First-principles data

α-tin [Fd-3m], -2% [110] uniaxial strain by r²SCAN → volume 35 Å³/atom [measured: unstrained Sn (Fd-3m): volume 34.19 Å³/atom (diffraction)]
AuBaSbTe3 [P21/m] by GGA-PBEsol (remark: doubtful) → c lattice constant 9.760 Å
PtCu2Al [F-43m] by GGA-PBEsol → ⟨ρλ⟩ (orientational average) 7.515 10⁻¹⁶ Ω m²
tetrataenite (FeNi), +3% [100] uniaxial strain by optPBE-vdW (remark: doubtful) → strain energy E_s 8.312 meV atom⁻¹
C2InKO6 [R-3], (0001) in-plane biaxial strain of +1.6% by r²SCAN → strain energy E_s 2.370 meV atom⁻¹, average in-plane stress (tensile positive) 1.803 GPa
PtRu [P4/nmm] by MACE-MPA-0 (machine-learned potential) (remark: without LO-TO splitting) → highest Γ-point phonon frequency 190 cm⁻¹
calcium titanium oxide [R-3] by PBEsol+DMFT → largest paramagnetic-state d-shell local moment at long times 0.000 μB, largest instantaneous d-electron local moment 1.164 μB
Mg2Te3O [P21] by r2SCAN-L → calculated energy band gap 1.1 eV